Calculated properties

Compound & Symmetry & Case & observed & Theory & Remark & Result \\
\hline
ordered Mg₀.₇₅Zn₀.₂₅S & C2/m & - & - & DFT-PBEsol & without LO-TO splitting & highest optical phonon frequency at Γ 337 cm⁻¹ \\
LuScTa₂O₈ (lutetium scandium tantalum oxide) & C2 & ε_biax = -3% in the (001) plane & - & MACE-MPA-0 (machine-learned potential) & - & mean atomic volume 11.3 Å³/atom \\
alpha-quartz SiO2 & P3221 & +2% biaxial strain in the (0001) plane & unstrained SiO2 (P3221): volume 12.54 Å³/atom (diffraction) & Vashishta (force field) & - & mean atomic volume 12.9 Å³/atom \\
intermetallic Ag₂CuSn & Pm & +1.6% axial strain in the [010] direction & - & MS2 & - & DOS near EF (about ±0.4 eV) 0.258 states/eV per atom \\
B2 AlCo & Pm3̄m & - & - & DFT-PBEsol & - & mean Fermi speed 3.015 10⁵ m/s \\
ordered W₀.₅Mo₀.₅O₃ & Pmma & - & - & DFT-PBE & - & mean atomic volume 14.4 Å³/atom \\
Ti₂PdPtSi₄ (titanium palladium platinum silicide) & Pm & - & - & MACE-MPA-0 (machine-learned potential) & doubtful: it relaxed to a cell whose proportions differ from the given one's by over 8% & lowest ω_opt(Γ) (< 0 if imaginary) 75.34 cm⁻¹ \\
half-Heusler LuPtSb & F4̄3m & - & - & PBE0 & - & computed lowest direct band-gap energy E_dir 1.300 eV \\
VSn2S6 & P-3m1 & at 2 GPa & - & rev-vdW-DF2 & - & net magnetic moment μ 0.11 μ_B/atom \\
K₂HgO₂ (potassium mercury oxide) & I4/mmm & ε_biax = -2% in the (110) plane & unstrained K2HgO2 (I4/mmm): a = 3.928, c = 13.88 Å (diffraction) & DFT-PBEsol & - & a-axis lattice constant 3.863 Å; c 13.59 Å; density ρ 5.093 g/cm³; nearest-neighbor distance averaged over all atoms 2.191 Å; shortest K–neighbor distance in the first coordination shell 2.546 Å; distance from potassium to the furthest atom in its first coordination sphere 2.796 Å \\
Ga₂NP & R3m & -0.8% axial strain in the [0001] direction & - & DFT-PBEsol & - & a-axis lattice constant 3.517 Å; c 17.34 Å; density ρ 4.948 g/cm³; nearest-neighbor distance averaged over all atoms 2.060 Å; shortest N–neighbor distance in the first coordination shell 1.946 Å; distance from nitrogen to the furthest atom in its first coordination sphere 2.101 Å \\
low-temperature Li₃AsO₄ & - & +1.2% axial strain in the [001] direction & - & DFT-PBEsol & - & mean atomic volume 10.6 Å³/atom \\
β-Si₃N₄ & - & starting from the P63 structure & - & PW91 & - & total-energy difference E − E_P63/m 0.10 meV/atom \\
PbNaO₂ (lead sodium oxide) & P4/mmm & - & - & MACE-MPA-0 (machine-learned potential) & - & mean atomic volume 14.1 Å³/atom \\
Se & P3₁21 & under 1.5 GPa & Se (P3221) at ambient pressure: smallest direct gap 1.95 eV (at an unstated temperature) & SCAN & - & computed lowest direct band-gap energy E_dir 0.532 eV \\
Hg₃SeTe₂ & P3m1 & - & - & DFT (LDA) & doubtful & C33 83.70 GPa; C44 11.07 GPa \\
Na₃VO₄ (sodium vanadium oxide) & I4̄2m & - & - & DFT (LDA) & - & computed lowest direct band-gap energy E_dir 4.121 eV \\
CdMg3O4 & P3m1 & - & - & AM05 & - & formation energy per atom -2.26 eV per atom \\
ordered In₀.₅Al₀.₂₅Ga₀.₂₅P₀.₇₅As₀.₂₅ & Cm & - & - & PBEsol+D3(BJ) & doubtful: it includes the strain energy of another functional's geometry & formation energy per atom -0.25 eV per atom \\
zinc-blende GaSb & F-43m & +3% uniaxial strain along [111] & GaSb (F-43m): highest zone-centre phonon 226 cm⁻¹ (by Raman scattering, on a bulk sample) & DFT-r2SCAN & without LO-TO splitting & highest optical phonon frequency at Γ 222 cm⁻¹ \\
Ba3ZrSn2O9 & P4/mmm & +1% uniaxial strain along [001] & - & HSE06@PBE & - & computed lowest direct band-gap energy E_dir 3.355 eV \\
alpha-GeTe & R3m & - & highest zone-centre phonon 127 cm⁻¹ (rhombohedral ferroelectric, Raman scattering) & MACE-MPA-0 (machine-learned potential) & without LO-TO splitting & highest optical phonon frequency at Γ 140 cm⁻¹ \\
příbramite (CuSbSe2) & Pnma & -2% biaxial strain in the (010) plane & - & DFT-PBE & - & E(ε) − E(0) 4.692 meV/atom; mean in-plane normal stress in the tension-positive convention -1.519 GPa \\
V₃Se₄ (vanadium selenide) & C2/m & ε_biax = +2% in the (001) plane & - & DFT-r2SCAN & - & computed bandgap 0.00 eV \\
CdPSe₃ & R3̄ & ε_biax = +2% in the (0001) plane & unstrained CdPSe3 (R-3): band gap 2.29 eV & DFT (LDA) & - & computed bandgap 0.75 eV \\
ordered AlP₀.₅As₀.₅ & P3m1 & +1.2% [0001]/[11̄00] shear strain & - & DFT-HSE06 & - & computed bandgap 2.33 eV \\
PbSi₄C₅ & P3m1 & - & - & DFT-PBEsol & doubtful: it includes the strain energy of another functional's geometry & formation energy per atom 0.24 eV per atom \\
CoCl₂ (cobalt chloride) & - & two-dimensional structure & - & DFT (LDA) & - & maximum site-projected spin moment 2.403 μ_B \\
intermetallic CoPt₂Ni & Cm & -1.5% axial strain in the [100] direction & - & DFT-PBEsol & - & net magnetic moment μ 0.80 μ_B/atom \\
MgScSe₂I & I4̄m2 & - & - & DFT-PBEsol & - & a-axis lattice constant 4.261 Å; c 15.94 Å; density ρ 4.066 g/cm³; nearest-neighbor distance averaged over all atoms 2.650 Å; shortest I–neighbor distance in the first coordination shell 3.013 Å; distance from iodine to the furthest atom in its first coordination sphere 3.013 Å \\
In₃Ga₂AlSb₆ (indium gallium aluminum antimonide) & Cm & - & - & PET-OMAD-S (machine-learned potential) & - & lowest ω_opt(Γ) (< 0 if imaginary) 31.31 cm⁻¹ \\
WGeSi & Cmcm & ε_biax = -1% in the (010) plane & - & DFT-r2SCAN & - & E(ε) − E(0) 4.546 meV/atom; mean in-plane normal stress in the tension-positive convention -5.008 GPa \\